| Crystal | Space group | Case | Method | Result | experimental value |
|---|---|---|---|---|---|
| A15 Nb3Ga | - | compare: mixture | RPBE | RPBE band gap 0.00 eV | band gap = 0 eV (a metal, no gap) |
| PdAuPb (130) surface | Cmcm | - | the study of adsorption in HSE06 (starting from r2SCAN's structures) | HSE06 ΔE_ads(C) 4.644 eV; ΔE_ads(CH3) at the HSE06 level 1.28 eV; HSE06 adsorption energy of C relative to that of CH3 3.36 eV | - |
| ordered DySe0.5S0.5 (02-21) surface | R3m | - | r2SCAN+rVV10 | γ_surf 1.34 J m⁻² | - |
| normal spinel CoGa2O4 | - | neutral oxygen-site vacancy (VO) | r2SCAN | net magnetic moment of the vacancy supercell relative to the pristine supercell 0.00 μ_B | - |
| ReAl2 | Fddd | - | r2SCAN | formation enthalpy -0.31 eV atom⁻¹ | - |
| CsTaB2O6 | Pmn21 | - | r2SCAN | magnetization M 0.00 Bohr magnetons per atom | - |
| Ca3Cu4Ge4 | Immm | - | r2SCAN+rVV10 | D_calc 5.64 g/cc; energy above the convex hull of competing phases 39 meV atom⁻¹; cohesive energy 4.02 eV atom⁻¹; N(E_F) 0.44 per eV per atom | - |
| Cr2GeC MAX phase | P63/mmc | - | r2SCAN | D_calc 6.57 g/cc; energy above the convex hull of competing phases -10 meV atom⁻¹; cohesive energy 4.66 eV atom⁻¹; N(E_F) 0.71 per eV per atom | density = 6.88 g/cm³ |
| ZnBeO2 | I-42d | - | HSE06 | computed E_gap 4.63 eV | - |
| LaMgAl4 | P6/mmm | (0001) surface | r2SCAN | workfunction 3.77 eV | - |
| Sr2Ti3O8 | C2/m | - | HSE06 | computed E_g^dir 4.71 eV; D_calc 4.31 g/cc; energy above the convex hull of competing phases 29 meV atom⁻¹ | - |
| Hf3Si2 | P4/mbm | dilute solid solution of gallium | r2SCAN | Hf-site substitutional solution enthalpy of Ga 0.69 eV; solution energy of Ga on the Hf site at saturation 1.21 eV; ΔV per Ga-for-Hf substitution -5.3 Å^3; binding energy E_bind of the Ga–vacancy pair (Ga on the Hf sublattice) 0.99 eV | - |
| Sc24Ge7N16S | P-6m2 | NSP calculation | r2SCAN | D_calc 4.58 g/cc; cohesive energy 5.96 eV atom⁻¹; N(E_F) 0.249 per eV per atom | - |
| FeAlGe | I4mm | - | r2SCAN | average formation energy E_f for a vacancy set 0.53 eV | - |
| rutile HfO2 | P42/mnm | - | HSE06 | computed E_g^dir 5.65 eV; D_calc 9.26 g/cc; energy above the convex hull of competing phases 33 meV atom⁻¹ | HfO2 (phase not stated): smallest direct gap = 5.9 eV; HfO2 (tetragonal, P42/nmc): density = 10.1 g/cm³ |
| Ag2CdGeTe2S2 | C2 | - | r2SCAN+rVV10 | magnetization M 0.00 Bohr magnetons per atom | - |